Calculated properties

| Formula | Symmetry | System | experiment | Functional | Remark | Result |
|---|---|---|---|---|---|---|
| chalcopyrite ZnSiAs$_{2}$ | - | - | - | PET-OMat-S+D3(BJ) (machine-learned potential) | - | volume 21 Å³ per atom |
| B1 HfN(001) surface | - | 18.0 Å thick layer | - | DFT (LDA) | doubtful: it includes the strain energy of another functional's geometry | surface energy 1.9 J/m² |
| stishovite (SiO$_{2}$) | #136 | (100) facet, 8.5 Å thick layer | SiO2 (amorphous): electron affinity 0.9 eV (298 K) | HSE06@PBE | - | electron affinity 3.5 eV |
| Bi4P2Te5Se | P3m1 | neutral Bi vacancy (site 1 of 4), 36-atom cell | - | DFT-PBEsol | - | mean outward shift of the defect site's first shell of neighbours -0.031 Å; largest shift of a host atom 0.320 Å |
| monoclinic GaTe | C2/m | - | volume 29.94 Å³/atom (diffraction) | MACE-MPA-0+D3(BJ) (machine-learned potential) | - | volume 29 Å³ per atom |
| SnSi3C4 | P3m1 | (11-20) surface, 6.4 Å film | - | DFT-PBEsol | - | mean distance to the nearest neighbour 1.847 Å; distance between the film's outermost nuclei 5.613 Å; shortest distance between two atoms 1.756 Å |
| Ba1 Cl2 F2 Sr1 | #74 | - | - | PBE+D3 | - | energy of formation -3.3 eV per atom |
| NiAs-type SnCu | #194 | - | - | DFT-r2SCAN | - | density of states within about 0.4 eV of the Fermi level 0.339 states/eV per atom |